Calculated properties

r2SCAN meta-GGA predicts that La₂Pd₃Zn₆ intermetallic [P6̄2m] has a shear modulus of 20.5 GPa, a Young's modulus of 56.8 GPa, a Poisson ratio of 0.38, a density of 7.83 g/cm³, a hydrostatic bulk modulus of 82.0 GPa and a universal anisotropy index of 0.04. r²SCAN+rVV10 predicts that Au₂SCl₂ [P1̄] has a shear modulus of 9.7 GPa, a Young's modulus of 26.3 GPa, a Poisson ratio of 0.36, a density of 7.43 g/cm³, a hydrostatic bulk modulus of 28.3 GPa and a universal anisotropy index of 4.0. r²SCAN+U predicts that GaVF₆ (gallium vanadium fluoride) [R3̄] has a shear modulus of 43.3 GPa, a Young's modulus of 93.3 GPa, a Poisson ratio of 0.08, a density of 4.05 g/cm³, a hydrostatic bulk modulus of 30.7 GPa and a universal anisotropy index of 3.1. r2SCAN meta-GGA predicts that ordered HfIn₀.₅Ga₀.₅ [P4/mmm] has a shear modulus of 58.8 GPa, a Young's modulus of 150 GPa, a Poisson ratio of 0.28, a density of 11.4 g/cm³, a hydrostatic bulk modulus of 113 GPa and a universal anisotropy index of 0.73. r2SCAN meta-GGA predicts that Mg₇Si₈O₂₄ [C2/m] has a shear modulus of 49.0 GPa, a Young's modulus of 125 GPa, a Poisson ratio of 0.28, a density of 2.86 g/cm³, a hydrostatic bulk modulus of 89.2 GPa and a universal anisotropy index of 1.5. r2SCAN meta-GGA predicts that gadolinium vanadate (GdVO₄) [I4₁/a] has a shear modulus of 61.1 GPa, a Young's modulus of 162 GPa, a Poisson ratio of 0.32, a density of 6.18 g/cm³, a hydrostatic bulk modulus of 150 GPa and a universal anisotropy index of 0.40. When GdVO4 (I41/amd) is measured, the density is 5.47 g/cm³ (single crystal) and the bulk modulus is 114.6 GPa (powder, ultrasonic measurements). r²SCAN+rVV10 predicts that Ti₂NbS₆ (titanium niobium sulfide) [C2/m] has a shear modulus of 22.2 GPa, a Young's modulus of 56.8 GPa, a Poisson ratio of 0.28, a density of 3.54 g/cm³, a hydrostatic bulk modulus of 33.7 GPa and a universal anisotropy index of 13. r2SCAN meta-GGA gives Y₃Zn₈ intermetallic [Immm] a shear modulus of 36.3 GPa, a Young's modulus of 94.2 GPa, a Poisson ratio of 0.30, a density of 6.29 g/cm³, a hydrostatic bulk modulus of 74.9 GPa and a universal anisotropy index of 1.6. r2SCAN meta-GGA predicts that CaMn₄P₂ (calcium manganese phosphide) [Cmmm] has a shear modulus of 30.7 GPa, a Young's modulus of 80.2 GPa, a Poisson ratio of 0.31, a density of 4.70 g/cm³, a hydrostatic bulk modulus of 67.6 GPa and a universal anisotropy index of 2.5. r2SCAN meta-GGA gives Ru2FeSi [P4/mmm] a shear modulus of 143 GPa, a Young's modulus of 363 GPa, a Poisson ratio of 0.27, a density of 9.42 g/cm³, a hydrostatic bulk modulus of 265 GPa and a universal anisotropy index of 0.02. r2SCAN meta-GGA predicts that Ba₃CeRe₂N₈ (barium cerium rhenium nitride) [P3̄m1] has a shear modulus of 43.9 GPa, a Young's modulus of 113 GPa, a Poisson ratio of 0.28, a density of 6.82 g/cm³, a hydrostatic bulk modulus of 85.4 GPa and a universal anisotropy index of 0.70. r2SCAN meta-GGA gives FeCoSi2 [Cm] a shear modulus of 138 GPa, a Young's modulus of 346 GPa, a Poisson ratio of 0.26, a density of 6.71 g/cm³, a hydrostatic bulk modulus of 233 GPa and a universal anisotropy index of 0.08. r2SCAN meta-GGA gives ScMgAgAu intermetallic [F4̄3m] a shear modulus of 36.6 GPa, a Young's modulus of 97.2 GPa, a Poisson ratio of 0.33, a density of 8.38 g/cm³, a hydrostatic bulk modulus of 94.3 GPa and a universal anisotropy index of 1.1. r2SCAN meta-GGA predicts that Ba₃Ir₂O₇ (barium iridium oxide) [I4/mmm] has a shear modulus of 61.4 GPa, a Young's modulus of 161 GPa, a Poisson ratio of 0.31, a density of 8.72 g/cm³, a hydrostatic bulk modulus of 139 GPa and a universal anisotropy index of 0.26. r2SCAN meta-GGA predicts that Y₃ScRu₈ intermetallic [R3m] has a shear modulus of 29.7 GPa, a Young's modulus of 84.3 GPa, a Poisson ratio of 0.42, a density of 8.96 g/cm³, a hydrostatic bulk modulus of 172 GPa and a universal anisotropy index of 2.2. r²SCAN+rVV10 predicts that BaRhBiSb (barium rhodium bismuth antimonide) [Cmcm] has a shear modulus of 28.9 GPa, a Young's modulus of 75.6 GPa, a Poisson ratio of 0.31, a density of 8.41 g/cm³, a hydrostatic bulk modulus of 65.3 GPa and a universal anisotropy index of 0.15. r²SCAN+U predicts that LaYCo₂O₆ (lanthanum yttrium cobalt oxide) [Pmc2₁] has a shear modulus of 108 GPa, a Young's modulus of 276 GPa, a Poisson ratio of 0.28, a density of 6.86 g/cm³, a hydrostatic bulk modulus of 203 GPa and a universal anisotropy index of 0.19. r2SCAN meta-GGA predicts that Hf₃Rh₂CuAl₃ intermetallic [P6̄2m] has a shear modulus of 76.6 GPa, a Young's modulus of 198 GPa, a Poisson ratio of 0.29, a density of 9.87 g/cm³, a hydrostatic bulk modulus of 159 GPa and a universal anisotropy index of 0.77. r2SCAN meta-GGA gives Co₂MnSe₄ (cobalt manganese selenide) [Fd3̄m] a shear modulus of 39.5 GPa, a Young's modulus of 103 GPa, a Poisson ratio of 0.30, a density of 6.15 g/cm³, a hydrostatic bulk modulus of 86.4 GPa and a universal anisotropy index of 0.18. r2SCAN meta-GGA gives FePd2Au3 [P-1] a shear modulus of 39.2 GPa, a Young's modulus of 109 GPa, a Poisson ratio of 0.39, a density of 15 g/cm³, a hydrostatic bulk modulus of 163 GPa and a universal anisotropy index of 1.3. r2SCAN meta-GGA gives InNbO₃ (indium niobium oxide) [R3̄] a shear modulus of 17.7 GPa, a Young's modulus of 44.2 GPa, a Poisson ratio of 0.25, a density of 4.80 g/cm³, a hydrostatic bulk modulus of 12.8 GPa and a universal anisotropy index of 7.7. r²SCAN+U+rVV10 gives Cs₂NaVCl₆ (cesium sodium vanadium chloride) [Fm3̄m] a shear modulus of 16.3 GPa, a Young's modulus of 40.8 GPa, a Poisson ratio of 0.25, a density of 3.40 g/cm³, a hydrostatic bulk modulus of 27.2 GPa and a universal anisotropy index of 0.04. r2SCAN meta-GGA predicts that aluminum nitride (AlN) [R3m] has a shear modulus of 133 GPa, a Young's modulus of 329 GPa, a Poisson ratio of 0.24, a density of 3.26 g/cm³, a hydrostatic bulk modulus of 210 GPa and a universal anisotropy index of 0.17. In experiments on AlN (P63mc), the shear modulus is 127 GPa (ceramic, hot pressed, 1% porosity), the Young's modulus is 320 GPa (ceramic, hot isostatically pressed) and the Poisson's ratio is 0.25 (ceramic, hot-pressed). In experiments on AlN (phase not stated), the density is 3.26 g/cm³ (298 K, hexagonal). In experiments on AlN (wurtzite, P63mc), the bulk modulus is 210.4 GPa (derived from measured elastic constants). r2SCAN meta-GGA predicts that 3C-barium ruthenate has a shear modulus of 98.6 GPa, a Young's modulus of 248 GPa, a Poisson ratio of 0.26, a density of 7.32 g/cm³, a hydrostatic bulk modulus of 172 GPa and a universal anisotropy index of 0.02.